- ordered Hf₀.₅Zr₀.₅O₂ (space group P4̄m2), at a pressure of 4 GPa: PBE a-axis lattice constant 3.586 Å, c-axis length 5.195 Å, theoretical density 8.297 g/cm^3, mean distance to the closest neighbouring atom 2.071 Å, smallest first-neighbour distance of oxygen 2.065 Å, longest O bond length in the first coordination shell 2.076 Å
- Cd3FeCoO6 (space group R-3c): r2SCAN net magnetization 0.00 μB/atom
- fluorite-type magnesium fluoride, at a pressure of 4 GPa: PBE+D4 average volume per atom 10.1 A^3/atom [experimental value: MgF2 (P42/mnm) at ambient pressure: volume 10.73 Å³/atom (diffraction)]
- Al₂NiTi (space group I4/mmm): r2SCAN near-Fermi-level density of states (DOS, window half-width ≈ 0.2 eV) 0.639 states/eV per atom, mean magnitude of the group velocity on the Fermi surface 3.190 10⁵ m/s, spin polarisation of the electronic states near the Fermi level 47.79 %, largest local spin magnetic moment μ_spin 1.183 μB
- ordered Zr₀.₅Ti₀.₅Se₂, 2D sheet, +0.8% equibiaxial in-plane strain: PBE (remark: without LO-TO splitting) highest phonon wavenumber at q = 0 (without LO–TO splitting) 269 cm^-1
- ordered Hf₀.₇₅Zr₀.₂₅S₂ (space group Amm2): PBEsol theoretical density 6.165 g/cm^3, mean distance to the closest neighbouring atom 2.518 Å, a-axis lattice constant 4.346 Å, b lattice parameter 8.676 Å, c-axis length 12.62 Å, mean distance d_avg of the 2 nearest atoms from the S site 2.520 Å
- ZrZnK₂S₄ (space group F4̄3m): HSE06@PBE computed minimum direct energy gap 2.527 eV
- MoHfTe₄, 2D sheet, +0.8% equibiaxial in-plane strain: PBEsol E_strain 1.037 meV/atom, average in-plane stress σ_2D (+ tensile, − compressive) 0.641 N/m
- Cd₂Pt₂VCr (space group R3m): PBE (remark: not the ground state) net magnetization 0.99 μB/atom
- ordered W₀.₅Mo₀.₅Se₂ (space group P6̄m2), (0001) in-plane biaxial strain of -3.6%: rev-vdW-DF2 computed bandgap energy 0.83 eV [experimental value: W0.5Mo0.5Se2 (monolayer, P63/mmc): optical gap 1.57 eV (monolayer, 300 K, photoluminescence)]
- MoPI (space group P6̄m2), at a pressure of 4 GPa: rev-vdW-DF2 volumetric strain -5.790 %
- Na (sodium) (space group C2/m): PW91 computed bandgap energy 0.00 eV [experimental value: Na (phase not stated): band gap 0 eV (a metal, no gap)]
- Ga4Ge3 (space group C2/m), on the lattice of Sn4Ge3: LAK near-Fermi-level density of states (DOS, window half-width ≈ 0.2 eV) 0.455 states/eV per atom
- β-PbLi: r2SCAN average volume per atom 22.3 A^3/atom [experimental value: volume 21.84 Å³/atom (diffraction)]
- ilmenite silver antimonate (space group R3̄): LAK computed minimum direct energy gap 0.877 eV [experimental value: AgSbO3 (Fd-3m): band gap 2.3 eV (powder, spectroscopic ellipsometry)]
- PtCoOSe (space group R3m): PBEsol a-axis lattice constant 3.067 Å, c-axis length 19.84 Å, theoretical density 10.76 g/cm^3, mean distance to the closest neighbouring atom 2.047 Å, smallest first-neighbour distance of platinum 1.977 Å, longest Pt bond length in the first coordination shell 1.977 Å
- In (indium) (space group C2/m): PBE average volume per atom 27.8 A^3/atom [experimental value: In (I4/mmm): volume 25.49 Å³/atom (diffraction)]
- Mo₇TaN₈ (space group P3m1): MACE-MPA-0 (machine-learned potential) Hill shear modulus 164.5 GPa, VRH Young's modulus 430.0 GPa, elastic tensor component C11 523.6 GPa, elastic tensor component C12 221.0 GPa, elastic tensor component C13 291.0 GPa, elastic tensor component C33 776.5 GPa
- Co₂MoVSi₂ (space group P4̄m2): SevenNet-l3i5 (machine-learned potential) Hill shear modulus 47.63 GPa, VRH Young's modulus 132.0 GPa, elastic tensor component C11 263.4 GPa, elastic tensor component C12 152.7 GPa, elastic tensor component C13 159.8 GPa, elastic tensor component C33 257.6 GPa
- SnPtTe4 (space group P2/m), -3% biaxial strain in the (010) plane, other dimensions held: rev-vdW-DF2 (remark: doubtful) near-Fermi-level density of states (DOS, window half-width ≈ 0.2 eV) 0.401 states/eV per atom
- OsO3 (space group Pm-3m): PBE VRH Poisson's ratio 0.285, v_L (polycrystal) 7.250 km s⁻¹, transverse elastic wave velocity in the polycrystal 3.974 km s⁻¹, Debye temperature derived from elastic moduli 554.7 K
- LiNbO₃ (lithium niobate) (space group P2₁/c), +1% strain applied along the [010] axis: PBEsol average volume per atom 12.0 A^3/atom [experimental value: unstrained LiNbO3 (R3c): volume 10.62 Å³/atom (diffraction)]
- NiCo₂FeB₄ (space group Pm): revPBE near-Fermi-level density of states (DOS, window half-width ≈ 0.2 eV) 0.311 states/eV per atom, spin polarisation of the electronic states near the Fermi level -26.37 %, largest local spin magnetic moment μ_spin 0.593 μB
- ordered InSe₀.₅S₀.₅ (space group P6̄m2): PBE+D3(BJ) elastic tensor component C13 13.81 GPa, elastic tensor component C33 35.96 GPa, elastic tensor component C44 10.35 GPa, VRH Poisson's ratio 0.271
- LaTaO4 (space group P-4m2): MACE-MPA-0+D3(BJ) (machine-learned potential) lowest zone-center optical phonon frequency (negative if imaginary) -143.4 cm^-1
- ordered In₀.₇₅Ga₀.₂₅As₀.₇₅Sb₀.₂₅ (space group Amm2): MACE-MPA-0 (machine-learned potential) average volume per atom 29.9 A^3/atom
- BScN₂ (space group P4̄m2): PW91 direction-averaged hole mass m_h (harmonic mean) 1.313 mₑ
- Ga₅InAs₅Sb (space group P3m1), +2.4% biaxial strain in (0001), no Poisson relaxation: r2SCAN mean distance to the closest neighbouring atom 2.516 Å, smallest first-neighbour distance of indium 2.614 Å, longest In bond length in the first coordination shell 2.669 Å
- Ti₂Hf₄CN₅ (space group P3̄m1): PW91 near-Fermi-level density of states (DOS, window half-width ≈ 0.4 eV) 0.298 states/eV per atom
- Ag₂AuSb (space group P6̄m2): PBE (remark: doubtful) mean magnitude of the group velocity on the Fermi surface 9.803 10⁵ m/s
- Sn₂CdPb₃Te₆ (space group Amm2): MACE-MPA-0 (machine-learned potential) average volume per atom 33.6 A^3/atom
- WTiO₅ (space group Pm), at a pressure of 2.5 GPa: PBEsol (remark: doubtful) CBM effective mass 0.68 mₑ